First-principles data

We ran DFT (LDA) on osmium tetraoxide (C2/c) and found that its calculated smallest direct gap is 3.240 eV.
We ran DFT-HSE06 on FeSi-type osmium monosilicide and found that its calculated smallest direct gap is 1.196 eV. As measured, OsSi (P213) has a band gap of 0.34 eV (cubic).
When Be3ZnO4 (Amm2) (under +1.2% shear between [001] and [010]) is calculated with DFT-HSE06, the calculated smallest direct gap is 5.531 eV.
We ran HSE06@PBE on Pb2SeTe (P4mm) (uniaxially strained by -0.5% along [001]) and found that its calculated smallest direct gap is 0.630 eV. When unstrained PbSe0.5Te0.5 (alloy, Fm-3m) is measured, the band gap is 0.3 eV (300 K, optical gap).
We ran WC on W2TeO9 (Cmmm) (under +1.5% shear between [100] and [001]) and found that its calculated smallest direct gap is 1.096 eV.
We ran HSE06@PBE on Cs4CdPb3Br12 (Im-3m) and found that its calculated smallest direct gap is 3.017 eV.
We ran RPBE on Cs2Ge2Cl3Br3 (P-4m2) and found that its calculated smallest direct gap is 0.935 eV.
We ran HSE06@PBE on In3AlO6 (R3) and found that its calculated smallest direct gap is 3.631 eV.